Computed values

At the SevenNet-0 (machine-learned potential) level, CMgSbSc2 (No. 123) shows a lowest optical phonon at the zone centre (negative if imaginary) of 95.55 cm⁻¹. According to DFT-r2SCAN, In2O3 (No. 12) (remark: without LO-TO splitting) has a highest zone-center phonon frequency of 644 cm-1. Measurements on In2O3 (Ia-3) find a highest zone-centre phonon of 636 cm⁻¹ (at 10 K, by Raman spectroscopy, on a single crystal). At the HSE12s level, Al3VZr2 (No. 166) shows a net magnetic moment of 0.3 μB/atom. According to r2SCAN0, AlB2N3 (No. 156) has a volume of 7 Å³/atom. According to DFT-HSE06, BaI6RbSrTl (No. 146) has a theoretical band gap of 4.8 eV. According to PET-MAD-S 1.6 (machine-learned potential), Ag2Au2CuSn (No. 160) has a volume of 21 Å³/atom. At the vdW-DF-C09 level, BRu (No. 71) shows a volume of 10 Å³/atom. At the r2SCAN+D3(BJ) level, Hf2PtS5Se (No. 156) (-1% uniaxial strain along [1-100]) (remark: without LO-TO splitting) shows a highest zone-center phonon frequency of 339 cm-1. According to MACE-MPA-0 (machine-learned potential), MgPtO3 (R3c) has a formation energy of -1.5 eV/atom. At the mBEEF level, TaV4CN4 (P3m1) shows a density of states within about 0.2 eV of the Fermi level of 0.408 states/eV per atom. At the DFT-r2SCAN level, CuPt-ordered InAlP2 (R3m) (at 1.5 GPa) shows a lowest optical phonon at the zone centre (negative if imaginary) of 80.50 cm⁻¹, a mean lattice thermal conductivity at 300 K of 43.24 W/(m K), a lattice thermal conductivity across the c axis at 300 K of 49.04 W/(m K), a lattice thermal conductivity along the c axis at 300 K of 31.64 W/(m K) and a mean lattice thermal conductivity at 300 K with a single isotope of each element of 43.44 W/(m K). According to DFT-HSE06, B20 NiSi (-3% biaxial strain in the (001) plane) has a lowest optical phonon at the zone centre (negative if imaginary) of 94.92 cm⁻¹. According to DFT-PBEsol, Al2BP3 (P3m1) has a volume of 17 Å³/atom. At the DFT-HSE06 level, BaO6Se2Sr (No. 148) (remark: without LO-TO splitting) shows a highest zone-center phonon frequency of 825 cm-1. At the PET-MAD-S 1.6+D3(BJ) (machine-learned potential) level, K2S4SnTh (No. 10) shows a volume of 27 Å³/atom. At the DFT-HSE06 level, NiAs-type MgSe shows a theoretical band gap of 3.4 eV. In experiments on MgSe (zincblende, F-43m), the band gap is 4.0 eV.